Computed values

1. Ru4GeSi3 (space group R3): DFT (LDA) a 6.622 angstrom, unit-cell parameter c 8.203 angstrom, density 8.974 g/cm3, average nearest-neighbor distance 2.384 angstrom
2. Mn₃NiGe₂O₈ (space group Imma): PBE+U a 6.002 angstrom, unit-cell parameter b 12.20 angstrom, unit-cell parameter c 8.789 angstrom
3. TiPtS₄ (space group P2/m): PBE+D3(BJ) a 5.438 angstrom, unit-cell parameter b 3.480 angstrom, unit-cell parameter c 5.763 angstrom, density 5.655 g/cm3, average nearest-neighbor distance 2.406 angstrom, lattice angle β of the conventional cell 91.84 °
4. CrPdOSe (space group Pm), +1.5% uniaxial strain along [100]: DFT (LDA) a 5.202 angstrom, unit-cell parameter b 3.029 angstrom, unit-cell parameter c 7.118 angstrom, density 7.731 g/cm3, average nearest-neighbor distance 2.058 angstrom, minimum first-shell distance around O 1.934 angstrom
5. In₂Sn₅ (space group C2/m): DFT (PBE) a 4.832 angstrom, unit-cell parameter b 4.351 angstrom, unit-cell parameter c 18.75 angstrom, density 6.947 g/cm3, average nearest-neighbor distance 3.240 angstrom, lattice angle β of the conventional cell 93.69 °
6. HfPd₂Te₄Se₂ (space group P3m1), -0.8% biaxial strain in the (0001) plane: PBE+D3(BJ) a 3.863 angstrom, unit-cell parameter c 16.50 angstrom, density 8.253 g/cm3, average nearest-neighbor distance 2.683 angstrom, minimum first-shell distance around Hf 2.864 angstrom, longest Hf–neighbour distance in the first coordination sphere 2.869 angstrom
7. TiTaNb₂Co₄ (space group Amm2), -0.8% uniaxial strain along [001]: DFT (PBEsol) a 4.159 angstrom, unit-cell parameter b 6.554 angstrom, unit-cell parameter c 7.825 angstrom, density 10.13 g/cm3, average nearest-neighbor distance 2.526 angstrom, minimum first-shell distance around Ti 2.509 angstrom
8. B₅P₃As₂ (space group R3m), -1.5% uniaxial strain along [0001]: DFT (PBEsol) a 3.276 angstrom, unit-cell parameter c 39.46 angstrom, density 4.032 g/cm3, average nearest-neighbor distance 1.960 angstrom, minimum first-shell distance around P 1.925 angstrom, longest P–neighbour distance in the first coordination sphere 1.990 angstrom
9. ordered Ge₀.₂₅Si₀.₇₅O₂ (space group Cmmm), -0.5% biaxial strain in the (001) plane: DFT (PBEsol) a 5.959 angstrom, unit-cell parameter b 6.002 angstrom, unit-cell parameter c 5.489 angstrom, density 4.819 g/cm3, average nearest-neighbor distance 1.784 angstrom, minimum first-shell distance around Ge 1.861 angstrom
10. baddeleyite-type TaNO, -1.2% uniaxial strain along [001]: DFT (r2SCAN) a 4.988 angstrom, unit-cell parameter b 5.061 angstrom, unit-cell parameter c 5.133 angstrom, density 10.96 g/cm3, average nearest-neighbor distance 2.028 angstrom, minimum first-shell distance around Ta 2.016 angstrom [lab value: TaNO (baddeleyite (monoclinic), P21/c): a = 4.967, b = 5.035, c = 5.183 Å (300 K, powder XRD, on the paper's own axes)]
11. ordered Ti₂In₀.₅Al₀.₅N (space group P-6m2): DFT (PBEsol) a 3.009 angstrom, unit-cell parameter c 13.73 angstrom, density 5.573 g/cm3, average nearest-neighbor distance 2.274 angstrom, minimum first-shell distance around Al 2.818 angstrom, longest Al–neighbour distance in the first coordination sphere 3.009 angstrom
12. HfVS₄ (space group P-4m2): DFT (PBEsol) a 4.205 angstrom, unit-cell parameter c 6.107 angstrom, density 5.500 g/cm3, average nearest-neighbor distance 2.465 angstrom
13. ScBN2 (space group P3m1), at 5 GPa: DFT (PBEsol) a 3.000 angstrom, density 3.587 g/cm3, average nearest-neighbor distance 1.677 angstrom, average nearest-neighbor distance at the 4-coordinate B site 1.718 angstrom
14. ordered Ga₀.₅In₀.₅As₀.₅Sb₀.₅ (space group C2/m): DFT (PBEsol) a 5.939 angstrom, unit-cell parameter b 5.636 angstrom, unit-cell parameter c 6.096 angstrom, density 7.051 g/cm3, average nearest-neighbor distance 2.818 angstrom, lattice angle β of the conventional cell 118.4 °
15. orthorhombic MgSiN₂ (space group Pna2₁), -2% biaxial strain in the (100) plane: DFT (PBEsol) a 5.357 angstrom, unit-cell parameter b 6.341 angstrom, unit-cell parameter c 4.894 angstrom, density 3.213 g/cm3, average nearest-neighbor distance 1.811 angstrom, minimum first-shell distance around Si 1.723 angstrom [lab value: MgSiN2 (Pna21): a = 5.272, b = 6.473, c = 4.986 Å (300 K, time-of-flight neutron powder diffraction, on the paper's own axes); unstrained MgSiN2 (Pna21): density = 3140 kg/m³ (ceramic, 300 K)]
16. ordered In₀.₅Al₀.₅N (space group P-6m2): DFT (PBE) a 3.579 angstrom, unit-cell parameter c 4.671 angstrom, density 5.442 g/cm3, average nearest-neighbor distance 2.066 angstrom, shortest In–X distance (X any atom) 2.066 angstrom
17. wurtzite InAs, at 2 GPa: DFT (PBE) a 4.312 angstrom, unit-cell parameter c 7.089 angstrom, density 5.520 g/cm3, average nearest-neighbor distance 2.644 angstrom, minimum first-shell distance around As 2.644 angstrom, longest As–neighbour distance in the first coordination sphere 2.653 angstrom [lab value: InAs (cubic, F-43m) at ambient pressure: density = 5.667 g/cm³ (300 K); InAs (wurtzite, P63mc) at ambient pressure: a = 4.274 Å]
18. SiSe₂ (space group Ibam): PBE+D3(BJ) a 5.857 angstrom, unit-cell parameter b 9.464 angstrom, unit-cell parameter c 5.838 angstrom, density 3.818 g/cm3, average nearest-neighbor distance 2.297 angstrom, shortest Si–X distance (X any atom) 2.297 angstrom [lab value: a = 6.003 Å (quoted from Pearson's Handbook, on the paper's own axes), density = 3.65 g/cm³]
19. La3Sb3V2O14 (space group P1): PBE+U a 7.429 angstrom, unit-cell parameter b 7.429 angstrom, unit-cell parameter c 7.441 angstrom
20. FeNiB (space group Ima2), at 8 GPa: DFT (PBEsol) a 4.149 angstrom, unit-cell parameter b 4.955 angstrom, unit-cell parameter c 4.930 angstrom, density 8.215 g/cm3, average nearest-neighbor distance 2.097 angstrom, minimum first-shell distance around B 2.074 angstrom
21. ordered Mg₀.₅Cd₀.₅Se₀.₂₅Te₀.₇₅ (space group Cm): DFT (r2SCAN) a 16.70 angstrom, unit-cell parameter b 4.522 angstrom, unit-cell parameter c 7.814 angstrom, density 4.675 g/cm3, average nearest-neighbor distance 2.716 angstrom, lattice angle β of the conventional cell 117.8 °
22. Bi-IV (space group Cmce), +0.8% biaxial strain in the (001) plane: DFT (PBEsol) a 11.43 angstrom, unit-cell parameter b 6.717 angstrom, unit-cell parameter c 6.495 angstrom, density 11.13 g/cm3, average nearest-neighbor distance 3.296 angstrom, minimum first-shell distance around Bi 3.259 angstrom [lab value: Bi (Cmce): a = 4.53, c = 4.87 Å (film, 1 layer, 295 K, STM, on the paper's own axes); unstrained Bi (rhombohedral, R-3m): density = 9.78 g/cm³ (293 K)]
23. Mg₂AsCl (space group R3m), +3% biaxial strain in the (0001) plane: DFT (PBEsol) a 4.497 angstrom, unit-cell parameter c 17.93 angstrom, density 2.523 g/cm3, average nearest-neighbor distance 2.559 angstrom, minimum first-shell distance around Cl 2.658 angstrom, longest Cl–neighbour distance in the first coordination sphere 2.679 angstrom
24. LaAg₃Si₂ (space group P6/mmm): DFT (PBEsol) a 5.711 angstrom, unit-cell parameter c 4.045 angstrom, density 7.538 g/cm3, average nearest-neighbor distance 2.724 angstrom
25. Eu₂Ru₂Al (space group Cmce): PBE+U a 5.183 angstrom, unit-cell parameter b 11.07 angstrom, unit-cell parameter c 7.967 angstrom
26. NaGdTi₂O₆ (space group Pmn2₁): PBE+U a 7.666 angstrom, unit-cell parameter b 5.562 angstrom, unit-cell parameter c 5.388 angstrom
27. Bi₂Te (space group P4/nmm): PBE+D3(BJ) a 3.904 angstrom, unit-cell parameter c 11.81 angstrom, density 10.07 g/cm3, average nearest-neighbor distance 3.227 angstrom, minimum first-shell distance around Te 3.188 angstrom, longest Te–neighbour distance in the first coordination sphere 3.188 angstrom
28. ZnAl (space group Cm): DFT (PBE) a 9.376 angstrom, unit-cell parameter b 2.833 angstrom, unit-cell parameter c 7.940 angstrom, density 4.816 g/cm3, average nearest-neighbor distance 2.805 angstrom, lattice angle β of the conventional cell 115.1 °
29. TiSiC₂ (space group P3m1): DFT (PBEsol) a 3.241 angstrom, unit-cell parameter c 5.057 angstrom, density 3.609 g/cm3, average nearest-neighbor distance 1.913 angstrom, minimum first-shell distance around Si 1.881 angstrom, longest Si–neighbour distance in the first coordination sphere 1.933 angstrom
30. ordered GeS₀.₁₂₅Se₀.₃₇₅Te₀.₅ (space group Pm), +2.4% uniaxial strain along [010]: rev-vdW-DF2 a 8.587 angstrom, unit-cell parameter b 4.151 angstrom, unit-cell parameter c 11.64 angstrom, density 5.446 g/cm3, average nearest-neighbor distance 2.630 angstrom, minimum first-shell distance around S 2.413 angstrom
31. LaTe₃ (space group Cmcm), -1% uniaxial strain along [010]: PBE+D3(BJ) a 4.388 angstrom, unit-cell parameter b 25.75 angstrom, unit-cell parameter c 4.374 angstrom, density 7.012 g/cm3, average nearest-neighbor distance 3.163 angstrom, minimum first-shell distance around Te 3.098 angstrom [lab value: LaTe3 (Cmcm): a = 4.404, c = 4.421 Å (single crystal, synchrotron X-ray diffraction, on the paper's own axes); unstrained LaTe3 (orthorhombic (pseudotetragonal), Cmcm): density = 6.88 g/cm³]
32. SnSi9 (space group I-4m2), -0.5% uniaxial strain along [001]: DFT (PBEsol) a 3.923 angstrom, unit-cell parameter c 27.61 angstrom, density 2.902 g/cm3, average nearest-neighbor distance 2.382 angstrom, minimum first-shell distance around Si 2.359 angstrom, longest Si–neighbour distance in the first coordination sphere 2.533 angstrom